DFT results

RbAgS (P63/mmc, no. 194) by GAM (remark: without LO-TO splitting) -> highest optical phonon frequency at Γ 150 1/cm
L10 FePt (P4/mmm) by vdW-DF-cx -> total magnetic moment per atom 1.62 μ_B/atom; vs experiment: net moment = 1.7 μB/atom
InGaPSb (P3m1, no. 156), (0001)-plane biaxial strain: -3%, cell clamped out of plane by MGGAC -> computed band gap 0.00 eV
Hf3ZrO8 (P1, no. 1) by r2SCAN+D3(BJ)-ATM -> computed band gap 4.65 eV
Rb2CdGeSe4 (I-42m, no. 121) by GGA-PBEsol -> total (electronic + ionic) dielectric constant 9.0
Ru3Ni2Al5 (P2/m) by r2SCAN+rVV10 -> formation energy -0.76 eV atom⁻¹
Ta2CrIr (P4/mmm, no. 123), (001) biaxial strain, ε = -1.2% by PET-OMAD-S (machine-learned potential) -> atomic volume 15.0 A^3/atom
titanium monosilicide (TiSi) (Fm-3m, no. 225) by PET-MAD-S 1.6 (machine-learned potential) -> atomic volume 16.2 A^3/atom